monoclinic Si4CSn3 in Pm, +0.8% uniaxial strain parallel to [100] by DFT-r2SCAN => lattice parameter a 5.694 Å, b-axis length 3.862 Å, c 8.016 Å, ρ 4.526 g/cm³, average nearest-neighbor distance ⟨d_NN⟩ 2.242 Å, shortest Si–X distance (X in the first shell) 1.907 Å
orthorhombic Sm2Cr2Pt7Al16 in Immm by DFT-PBE => lattice parameter a 4.107 Å, b-axis length 12.18 Å, c 18.45 Å
monoclinic ScAl5N6 in C2/m by DFT-PBEsol => lattice parameter a 5.058 Å, b-axis length 8.773 Å, c 5.054 Å, ρ 4.142 g/cm³, average nearest-neighbor distance ⟨d_NN⟩ 2.006 Å, conventional-cell β 109.4 °
monoclinic hafnium(IV) oxide in P2_1/c, under biaxial strain of +0.5% in the (010) plane by DFT-PBEsol => lattice parameter a 5.125 Å, b-axis length 5.154 Å, c 5.292 Å, ρ 10.15 g/cm³, average nearest-neighbor distance ⟨d_NN⟩ 2.073 Å, shortest O–X distance (X in the first shell) 2.039 Å [experiment: HfO2 (P21/c): a = 5.116, b = 5.172, c = 5.295 Å (on the paper's own axes); unstrained HfO2 (monoclinic, P21/c): density = 10.3 g/cm³ (powder)]
GeSi3O8 in P2/m, -1.2% uniaxial strain along [100] by DFT-PBE => lattice parameter a 4.250 Å, b-axis length 2.762 Å, c 8.673 Å, ρ 4.646 g/cm³, average nearest-neighbor distance ⟨d_NN⟩ 1.809 Å, shortest Ge–X distance (X in the first shell) 1.861 Å
hexagonal ordered Ge0.5Si0.5O2 in P6_3 by DFT-PBEsol => lattice parameter a 5.075 Å, c 8.907 Å, ρ 2.754 g/cm³, average nearest-neighbor distance ⟨d_NN⟩ 1.638 Å, shortest Ge–X distance (X in the first shell) 1.724 Å, maximum distance from Ge to its first-shell neighbors 1.740 Å
HfNb2TiO8 in Cmm2, +1.5% biaxial strain in the (010) plane by DFT-PBEsol => lattice parameter a 6.832 Å, b-axis length 6.696 Å, c 6.218 Å, ρ 6.306 g/cm³, average nearest-neighbor distance ⟨d_NN⟩ 2.025 Å, shortest Nb–X distance (X in the first shell) 2.003 Å
orthorhombic caesium lead bromide by DFT-r2SCAN => lattice parameter a 9.847 Å, b-axis length 4.610 Å, c 16.95 Å, ρ 5.007 g/cm³, average nearest-neighbor distance ⟨d_NN⟩ 3.117 Å, shortest Pb–X distance (X in the first shell) 2.867 Å [experiment: a = 8.255, b = 11.759, c = 8.207 Å (diffraction, on the paper's own axes), density = 4.86 g/cm³ (orthorhombic)]